First-principles data

| formula | space group | method | mean atomic volume [Å³ per atom] | experiment |
|---|---|---|---|---|
| monoclinic BaLu$_{2}$F$_{8}$ | C2, monoclinic | PBE0 | 17.3 | - |
| stannite-type Ag$_{2}$FeSnS$_{4}$ | - | DFT (r2SCAN) | 22.9 | volume = 22.57 Å³/atom (diffraction) |
| orthorhombic Fe$_{3}$CoP$_{2}$ | Pmc2$_{1}$, orthorhombic | DFT-PBE | 10.8 | - |
| orthorhombic Ag$_{2}$PbSnS$_{4}$ | I222, orthorhombic | r2SCAN+rVV10 | 23.2 | - |
| hexagonal La$_{3}$PtAu$_{2}$As$_{3}$ | P-6m2, hexagonal | DFT (r2SCAN) | 23.5 | - |
| trigonal NiAg$_{7}$OF | P-3m1, trigonal | DFT (r2SCAN) | 15.3 | - |
| monoclinic MnVF$_{4}$ | P2, monoclinic | r2SCAN+U | 12.6 | - |
| orthorhombic AlSi$_{2}$P$_{5}$ | Pmmn, orthorhombic | DFT (r2SCAN) | 20.1 | - |